DFT results

When Sn incorporated on the Zn sublattice in intermetallic Mg6ZnAl in C2/m (1 in 4) is calculated with optB88-vdW, the density of states within about 0.4 eV of the Fermi level is 0.380 states/eV per atom. We ran HSE06 on HfZr2TiN4 in P-6m2 and found that its calculated band gap is 0.00 eV. When intermetallic FePt4 in I4/m is calculated with HSE06, the calculated band gap is 0.00 eV. When the (010) surface of AgInSe2 in Pna21 (12.8 Å film) is calculated with optB86b-vdW, the ionization potential is 5.63 eV. We ran r²SCAN on the (001) intermetallic NbRhNi2 surface in Pmmn (9.2 Å film) and found that its surface energy is 2.68 J/m². When Hf2AsP in P63/mmc is calculated with PBEsol, the calculated band gap is 0.00 eV. When a neutral Se-on-S antisite (site 3 of 3) in TaMoS3Se in P-3m1 (36-atom cell, from the pure elements) is calculated with optB88-vdW (remark: doubtful: it includes the strain energy of another functional's geometry), the formation energy is 0.87 eV. We ran r²SCAN on Bi substituting for Sn (site 1 of 2) in CaRu4Sn6 in I-42m (1 in 18) and found that its density of states within about 0.4 eV of the Fermi level is 0.569 states/eV per atom. When a neutral Sn-on-Rh antisite (site 2 of 2) in Sc5Rh4Sn in P4/mmm (40-atom cell) is calculated with PBEsol, the density of states within about 0.4 eV of the Fermi level is 0.506 states/eV per atom. We ran PBEsol on Au substituting for Pd in TiPd2 in I4/mmm (1 in 18) and found that its density of states within about 0.4 eV of the Fermi level is 0.629 states/eV per atom. We ran HISS on the (11-20) YZnAsO surface in R-3m (3.9 Å film) and found that its calculated band gap is 2.50 eV. In the lab, bulk YZnAsO (P4/nmm) shows a band gap of 1.9 eV (optical). We ran HSE06 on the (001) intermetallic V5Al2 surface in C2/m (19.9 Å film) and found that its density of states within about 0.2 eV of the Fermi level is 0.643 states/eV per atom. When a (010) slab of lanthanum silver silicide (La2AgSi) in P2_1/m (8.8 Å film) is calculated with PBEsol, the work function is 2.96 eV. When intermetallic CaSc2Pt3 in P4/mmm is calculated with PET-MAD-S 1.6 (machine-learned potential), the elastic constant C44 is 42.04 GPa, the Poisson's ratio (Hill average) is 0.303, the longitudinal speed of sound in a polycrystal is 3.723 km/s, the transverse speed of sound in a polycrystal is 1.980 km/s and the elastic Debye temperature is 247.3 K. When Pb substituting for Bi in La5Rh2Bi in Fmmm (1 in 4) is calculated with PBEsol, the calculated gap between filled and empty levels is 0.000 eV. When a (11-20) surface slab of intermetallic Rh2CoAl (about 8 Å thick) is calculated with WC, the density of states within about 0.2 eV of the Fermi level is 1.228 states/eV per atom, the spin polarisation near the Fermi level is -14.45 % and the largest spin moment on one atom is 1.500 μB. When hafnium titanium vanadium oxide (HfTi2VO8) in Immm is calculated with SevenNet-l3i5 (machine-learned potential) (remark: without LO-TO splitting), the highest zone-center phonon frequency is 772 cm⁻¹. We ran HSE06 on Mn4Pd3Ni in Fmmm and found that its net magnetic moment is 2.33 μB per atom. When MoWCo4Ni2 in Cmmm is calculated with SevenNet-0 (machine-learned potential), the bulk modulus is 240 GPa. We ran r²SCAN on intermetallic MnFe3Co in Imm2 and found that its net magnetic moment is 2.51 μB per atom. When a neutral Ti-on-Cr antisite in intermetallic Ti2CrRh in P4/mmm (32-atom cell, from the pure elements) is calculated with PET-OMat-S (machine-learned potential), the formation energy is 0.25 eV. We ran r²SCAN on Sn incorporated on the Ge sublattice in hafnium tantalum germanide (Hf3Ta2Ge3) in P6_3/mcm (1 in 12) and found that its density of states within about 0.4 eV of the Fermi level is 0.500 states/eV per atom. When intermetallic Sc5PdGa4 in P4/mmm is calculated with r2SCAN+SOC, the volume is 18.5 Å³ per atom. When a (311) slab of copper germanide (Cu3Ge) in Pm-3m (4.4 Å film) is calculated with HSE06, the calculated band gap is 0.00 eV. We ran MS-PBEl on Ti2In5 in P4/mbm and found that its density of states within about 0.4 eV of the Fermi level is 0.633 states/eV per atom. When intermetallic MoIr6Ga in P4/mmm is calculated with PBEsol, the formation energy is -0.27 eV per atom. We ran HSE06 on a (10-10) surface slab of intermetallic Y3Pt2AuZn3 (about 13 Å thick) and found that its density of states within about 0.2 eV of the Fermi level is 0.547 states/eV per atom. We ran r2SCAN+D3(BJ)-ATM on the (110) intermetallic TiVRhGa surface in F-43m (10.8 Å film) and found that its net magnetic moment is 0.75 μB per atom. When a neutral Ru-on-Ti antisite (site 3 of 3) in intermetallic Ti3Ta2NbRu6 in P4mm (24-atom cell) is calculated with r2SCAN+rVV10, the density of states within about 0.4 eV of the Fermi level is 0.821 states/eV per atom. When Sn incorporated on the Ga sublattice in intermetallic Ti2Ga in I4/mmm (1 in 9) is calculated with LDA, the density of states within about 0.4 eV of the Fermi level is 0.916 states/eV per atom. We ran HSE06 on a (100) surface slab of sodium thallium bromide (Na2Tl3Br5) (about 13 Å thick (on the ordered crystal's own axes), with Ag for the outermost Tl) and found that its calculated band gap is 3.65 eV. When the (100) intermetallic V2Ni3 surface in Cmcm (12.6 Å film) is calculated with PBEsol, the work function is 4.92 eV.